B3 beryllium sulphide (at a pressure of 9 GPa) was studied in GW (G0W0 from PBE), where its calculated band gap equals 4.19 eV. Experimentally, BeS (F-43m) at ambient pressure has a band gap of 5.5 eV.
Within rSCAN, alpha-germanium monotelluride (biaxial ε$_∥$ = +1.5%, (0001) plane) is found to have a calculated band gap of 0.68 eV. In the lab, unstrained GeTe (distorted rock salt, R3m) shows a band gap of 0.6 eV.
Within RPBE, θ-Al$_2$Cu (I4/mcm) (at a pressure of 6 GPa) is found to have a calculated band gap of 0.00 eV. In experiments on Al2Cu (Al2Cu type, I4/mcm) at ambient pressure, the band gap is 0 eV (a metal, no gap).
Within r²SCAN, Ta$_2$NbN$_3$ (tantalum niobium nitride) (P$\bar{6}$2m) is found to have a calculated band gap of 0.00 eV.
Within HSE06, NaCl-type lithium hydride (at a pressure of 5 GPa) is found to have a calculated band gap of 3.96 eV.
α-quartz silicon dioxide (biaxial ε$_∥$ = -0.5%, (0001) plane) was studied in PBEsol, where its calculated band gap equals 5.72 eV. In the lab, unstrained SiO2 (P3221) shows an optical gap of 9.65 eV (low-loss EELS onset).
Within PBEsol, B1 strontia is found to have a calculated band gap of 3.21 eV. Experimentally, it has a band gap of 6.0 eV (NaCl type, approximate).
CdZnSSe (R3m) was studied in HSE06, where its calculated band gap equals 1.69 eV. As measured, Cd0.5Zn0.5S0.5Se0.5 (wurtzite, P63mc) has a band gap of 2.45 eV (film, 300 K, optical transmission).
VNbN$_2$ (vanadium niobium nitride) (P$\bar{6}$m2) was studied in PBEsol, where its calculated band gap equals 0.00 eV.
Within r²SCAN, CuAu-ordered GaAlAs2 (P-4m2) (+0.8% uniaxial strain along [001]) is found to have a calculated band gap of 1.42 eV.
Within GW (G0W0 from PBEsol), 2H-carborundum (+1.6% equibiaxial strain in (11$\bar{2}$0), other strain components zero) is found to have a calculated band gap of 3.05 eV. In experiments on unstrained SiC (2H, P63mc), the band gap is 3.2 eV.
Within revPBE, mercury(II) hydride (P4$_2$/mnm) is found to have a calculated band gap of 1.90 eV.
ordered In$_{0.5}$Ga$_{0.5}$N (P$\bar{4}$m2) was studied in GW (G0W0 from PBE), where its calculated band gap equals 0.90 eV. As measured, In0.5Ga0.5N (alloy, wurtzite, P63mc) has a band gap of 1.75 eV (film, 295 K, optical absorption).
intermetallic Ag$_3$In (P$\bar{3}$m1) was studied in r²SCAN, where its calculated band gap equals 0.00 eV.
zincblende indium(III) phosphide was studied in HSE06@PBE, where its calculated band gap equals 1.33 eV. In experiments on it, the band gap is 1.35 eV (sphalerite, at Γ).
cubic cadmium(II) fluoride (at a pressure of 10 GPa) was studied in PBE+SOC, where its calculated band gap equals 3.35 eV. Measurements on CdF2 (Fm-3m) at ambient pressure find a band gap of 8.0 eV (approximate).
ordered ZnS$_{0.5}$Se$_{0.5}$ (P3m1) was studied in GW (G0W0 from PBE), where its calculated band gap equals 2.67 eV.
Within PBE+D3(BJ), rock-salt BaS (Fm-3m) (+2% biaxial strain in the (001) plane, other dimensions held) is found to have a calculated band gap of 2.14 eV. When unstrained BaS (rock salt, Fm-3m) is measured, the band gap is 3.78 eV (indirect).
L12 Ni$_3$Ge (at a pressure of 12 GPa) was studied in PBEsol, where its calculated band gap equals 0.00 eV.
ScAgO$_2$ (scandium silver oxide) (P6$_3$/mmc) was studied in HSE06, where its calculated band gap equals 3.63 eV. Experimentally, ScAgO2 (R-3m) has an optical gap of 3.8 eV (powder, diffuse reflectance).
Within r²SCAN, Al$_3$PAs$_2$ (P3m1) (biaxial ε$_∥$ = -1%, (10$\bar{1}$0) plane) is found to have a calculated band gap of 1.63 eV.
antifluorite dilithium telluride (at a pressure of 1.5 GPa) was studied in HSE06@PBE, where its calculated band gap equals 3.05 eV.
ordered PdGe$_{0.5}$Si$_{0.5}$ (Pmm2) was studied in PBE, where its calculated band gap equals 0.00 eV.
Within WC, barium trisulfide (P$\bar{4}$2$_1$m) is found to have a calculated band gap of 1.30 eV. As measured, BaS3 (P-421m) has a band gap of 2.51 eV (nanostructure, diffuse reflectance).
Within revTPSS, KMgP (P4/nmm) is found to have a calculated band gap of 1.89 eV.
Within HSE06@PBE, B1 potassium bromide (at a pressure of 3 GPa) is found to have a calculated band gap of 6.01 eV. As measured, KBr (Fm-3m) at ambient pressure has a band gap of 7.3 eV (300 K).
zincblende aluminium phosphide was studied in PBE0, where its calculated band gap equals 3.04 eV. In the lab, it shows a band gap of 2.45 eV (zincblende, 298 K, indirect).
ordered In$_{0.5}$Al$_{0.5}$N (R3m) was studied in PBE0@PBE, where its calculated band gap equals 2.54 eV. In the lab, In0.5Al0.5N (alloy, wurtzite, P63mc) shows an optical gap of 2.56 eV (film, sputtered on sapphire, degenerate n-type 10^20-10^21 cm-3, Burstein-Moss shifted).
Within HSE06@PBE, ordered Mg$_{0.5}$Cd$_{0.5}$Te (P$\bar{4}$m2) is found to have a calculated band gap of 2.28 eV.
Within GW (G0W0 from PBE), AlBN$_2$ (R3m) is found to have a calculated band gap of 4.60 eV.
Li2O (Fm-3m) was studied in HSE06+D3(BJ), where its calculated band gap equals 6.66 eV. In the lab, Li2O (Fm-3m) shows an optical gap of 6.6 eV (optical absorption).
intermetallic TiMo$_2$ (P$\bar{3}$m1) was studied in LDA, where its calculated band gap equals 0.00 eV.